Computed values

1. Sn$_{4}$CGe$_{3}$ (P$\bar{4}$m2): AM05 volume per atom 25.2 Å³ per atom
2. BaCuSb (P$\bar{6}$m2): r²SCAN volumetric mass density 6.113 g/cm3, avg. NN distance r$_{NN}$ 2.952 angstrom, unit-cell parameter a 4.567 angstrom, cell parameter along the c axis 4.852 angstrom, average distance from the Sb site to its 3 nearest neighbors 2.637 angstrom
3. ZrTiLiIn (P4mm): HSE06 (remark: doubtful: it includes the strain energy of another functional's geometry) formation enthalpy 0.05 eV atom⁻¹
4. K$_{2}$NaLiSSe (Pmm2): HSE06 (remark: doubtful: it includes the strain energy of another functional's geometry) ΔH$_{mix}$ relative to K$_{2}$Li$_{2}$SSe (P4mm) and K$_{2}$Na$_{2}$SSe (P4mm) 27.47 meV per atom
5. WMoRu6 (P-6m2): PET-MAD-S 1.6 (machine-learned potential) (remark: without LO-TO splitting) top zone-centre optical mode 250 1/cm
6. YPdAgGe$_{2}$ (I$\bar{4}$m2): PBEsol+SOC computed electronic band gap 0.00 eV
7. Zr$_{6}$CSb (R$\bar{3}$): r²SCAN computed electronic band gap 0.00 eV
8. Ca$_{3}$Ga$_{3}$Ge$_{2}$SbO$_{14}$ (P321), fixed Sr$_{3}$Ga$_{3}$Ge$_{2}$SbO$_{14}$ cell: MACE-MPA-0 (machine-learned potential) lowest Γ-point phonon frequency excluding acoustic modes (imaginary reported as negative) -61.53 1/cm
9. RuIn3 (P42/mnm), +2.4% uniaxial strain along [110]: MACE-MPA-0 (machine-learned potential) (remark: without LO-TO splitting) top zone-centre optical mode 223 1/cm
10. Lu2NS (R3m), on the lattice of Sc2NS: r²SCAN phonon contribution to the basal-plane electrical resistivity at 300 K 19.84 μΩ cm, phonon-limited resistivity along the c axis at 300 K 90.76 μΩ cm, electron-phonon mass enhancement parameter λ 0.376, electronic MFP λ$_{e}$ (T = 300 K) 6.284 nm
11. Pd$_{7}$Zn (Fm$\bar{3}$m): PET-OMAD-S (machine-learned potential) polycrystalline P-wave velocity 4.577 km/s, transverse elastic wave velocity in the polycrystal 1.998 km/s, Debye temperature from elastic constants 276.4 K
12. AlSeCl$_{7}$ (P1), 6 GPa: MACE-MPA-0+D3(BJ) (machine-learned potential) volume per atom 21.8 Å³ per atom [lab value: AlSeCl7 (P1) at ambient pressure: volume 28.02 Å³/atom (diffraction)]
13. NbRuCu2 (P4/mmm): PBEsol bulk modulus B 214 GPa
14. Sn$_{3}$C (R$\bar{3}$m): PET-OMat-S (machine-learned potential) formation enthalpy 0.52 eV atom⁻¹
15. RbMoF6 (R-3): PET-OMat-S (machine-learned potential) volume per atom 17.6 Å³ per atom
16. Si$_{2}$Ge$_{3}$C (Imm2), under +1.5% shear between [010] and [100]: PBEsol density of states within about 0.2 eV of the Fermi energy 0.050 states/eV per atom, strain energy E$_{s}$ 0.615 meV per atom, τ$_{shear}$ 0.740 GPa